formula  space group  system  experiment  method  remark  result
AlAsO4  P3121  -1.6% uniaxial strain along [0001]  -  PET-OMat-S (machine-learned potential)  -  strain energy per atom 0.813 meV per atom; applied uniaxial stress (σ > 0 for tension) -1.138 GPa
ClMgPV  P4/mmm  -  -  DFT (PBE)  -  net spin moment 0.0 μB/atom
ordered In0.5Ga0.5P0.25As0.75  R3m  -  -  DFT (PBE)  -  E_form -0.3 eV/atom
CNb2  P-3m1  -  -  DFT (PBE)  -  average DOS within approximately ±0.2 eV of the Fermi level 0.460 states/eV per atom; mean Fermi velocity ⟨v_F⟩ 3.047 10⁵ m/s
ordered InGa0.5Al0.5O3  R3  uniaxial [0001] strain of +2.25%  -  DFT (PBE)  -  m_e* 0.21 m₀
Si2CN4  Aea2  +2% biaxial strain in the (001) plane  -  DFT (PBE)  -  calculated VBM–CBM gap 4.3 eV
Cu2In5  I4/mmm  6 GPa  -  DFT (PBE)  -  cell length a 3.117 Å; length of lattice vector c 28.64 Å; density 8.366 g/cc; mean NN distance 2.889 Å; min. In–1NN distance 2.796 Å; d_max from In to its first coordination shell 3.317 Å
AsClGa2  P-6m2  at the lattice parameters of Ga2PCl  -  DFT-LDA  -  average DOS within approximately ±0.2 eV of the Fermi level 0.350 states/eV per atom
L21 MnRu2Si  -  -  a = 5.887 Å (L21, 298 K)  DFT (PBEsol)  -  density 9.434 g/cc; mean NN distance 2.536 Å; cell length a 5.856 Å; Mn-site bond length averaged over the 8 nearest neighbours 2.536 Å
alpha-N4Si3  -  ε = +1.6% along [0001], all other strain components zero  unstrained N4Si3 (P31c): optical gap 5.6 eV (powder, diffuse reflectance edge)  PBE0@PBE  -  calculated minimum vertical band gap 7.043 eV
C6Hf3Nb2Ta  P-3m1  -  -  PET-MAD-S 1.6 (machine-learned potential)  -  lowest optical phonon frequency at Γ (imaginary shown as negative) 74.18 cm⁻¹
NbAs  I41md  -  volume 17.39 Å³/atom (diffraction)  DFT (PBE)  -  V/N 18 Å³/atom
L10 FeNi  P4/mmm  -  Fe0.5Ni0.5 (alloy, Fm-3m): ordered moment 2.6 μB (for Fe, neutron diffraction and magnetometry)  WC  -  average DOS within approximately ±0.2 eV of the Fermi level 0.643 states/eV per atom; mean Fermi velocity ⟨v_F⟩ 4.538 10⁵ m/s; DOS spin polarization near E_F -24.98 %; largest local magnetic moment (spin contribution) 2.519 μB
Cd3Se2SnTe2  Pm  at the lattice parameters of SnGe3Se2Te2  -  rVV10  -  mean NN distance 2.893 Å; Cd-site bond length averaged over the 3 nearest neighbours 2.953 Å
ordered Ta0.5Nb0.5Co2  P-6m2  FM  -  DFT (PBE)  -  cell length a 4.767 Å; length of lattice vector c 7.729 Å; density 11.13 g/cc; mean NN distance 2.501 Å
Sr2TiSnO6  I4/m  -1.5% biaxial strain in the (100) plane  -  DFT (PBEsol)  doubtful  m_e* 0.68 m₀
ordered Na0.5Li0.5Se  P63/mmc  at the lattice parameters of NaLiS2  -  DFT (PBEsol)  -  m_e* 0.49 m₀
S4Se2W3  -  2D sheet, isotropic in-plane strain of -1.2%  -  r2SCAN meta-GGA  -  hole effective mass m_h* harmonically averaged over directions 0.433 m₀; strain energy per atom 5.093 meV per atom; average in-plane stress σ_2D (+ tensile, − compressive) -2.243 N/m
Pb2SnTiO6  Pmm2  +6.75% shear strain between [100] and [001]  -  DFT (PBE)  -  mean NN distance 2.028 Å; min. Ti–1NN distance 1.740 Å; d_max from Ti to its first coordination shell 1.740 Å
Ta2VTiSi4  Pmm2  -  -  r2SCAN meta-GGA  -  calculated VBM–CBM gap 0.0 eV
wurtzite Si0.5Ge0.5  -  ε = -4.5% along [11-20], all other strain components zero  -  HSE06 hybrid DFT  -  calculated minimum vertical band gap 1.075 eV
ReS3SeV  P3m1  at the lattice parameters of MoReS3Se  -  optB88-vdW  -  net spin moment 0.2 μB/atom
CuAu-ordered Ga0.5Al0.5N  -  -1.5% (110) biaxial strain, out-of-plane dimension fixed  -  GW (G0W0@PBE)  -  calculated VBM–CBM gap 4.1 eV
4H-CSi  P63mc  6 GPa  CSi (cubic, F-43m) at ambient pressure: smallest direct gap 6.0 eV (300 K)  HSE06 hybrid DFT  -  calculated minimum vertical band gap 4.442 eV
AgCrO2  C2/m  -0.75% biaxial strain in the (010) plane  -  DFT-LDA  -  net spin moment 0.0 μB/atom
L21 MgNi2Sn  -  -  -  DFT (PBE)  -  E_form -0.3 eV/atom
zinc-blende CGe  -  -2.25% (110) biaxial strain, out-of-plane dimension fixed  -  GFN1-xTB (tight binding)  -  calculated VBM–CBM gap 3.3 eV
S3W  P-421m  -  -  PBE+D3(BJ)  -  m_e* 1.36 m₀
MnFe2  C2/m  -0.75% uniaxial strain along [100]  -  DFT (PBEsol)  doubtful  cell length a 4.239 Å; unit-cell edge length b 2.435 Å; length of lattice vector c 6.008 Å; density 8.925 g/cc; mean NN distance 2.420 Å; min. Mn–1NN distance 2.435 Å
AsBrMn2  P3m1  -  -  revPBE  -  DOS at E_F 0.346 states/eV per atom; mean Fermi velocity ⟨v_F⟩ 1.392 10⁵ m/s; largest local magnetic moment (spin contribution) 3.665 μB
TeO2  P43212  -  -  DFT (PBEsol)  -  E − E(P212121) -8.88 meV per atom
WMo2S6  -  sheet  -  revPBE  -  EA 4.1 eV